{"compound": "trigonal barium metaantimonate", "space_group": "P-31m", "method": "r²SCAN+rVV10", "calculated density [g cm⁻³]": 5.63, "signed distance to the hull of all other phases (positive above) [meV per atom]": -132, "cohesive energy [eV per atom]": 4.90}
{"compound": "orthorhombic lithium copper oxide LiCu2O2", "space_group": "Cmmm", "method": "r²SCAN", "remark": "the magnetic order is undecided", "highest magnetic moment on any atom [μB]": 0.09, "net magnetization [T]": 0.05, "Fermi-level spin polarization magnitude [%]": 37, "energy gain of the FM state over the most stable alternative spin configuration [meV per magnetic atom]": 1, "observed": "LiCu2O2 (Pnma): ordered moment = 0.85 μB (for Cu, give or take 0.15, the largest in an elliptical helix, the least 0.45 μB, at 12 K, by NMR and neutron diffraction, on a single crystal)"}
{"compound": "hexagonal bismuth sesquioxide", "space_group": "P63mc", "method": "PBE", "enthalpy of formation [eV per atom]": -1.13, "observed": "Bi2O3 (P21/c): formation enthalpy = -138 kcal/mol (298 K)"}
{"compound": "triclinic manganese oxide Mn7O12", "space_group": "P-1", "method": "r²SCAN+U", "atomic volume [Å^3/atom]": 10.9}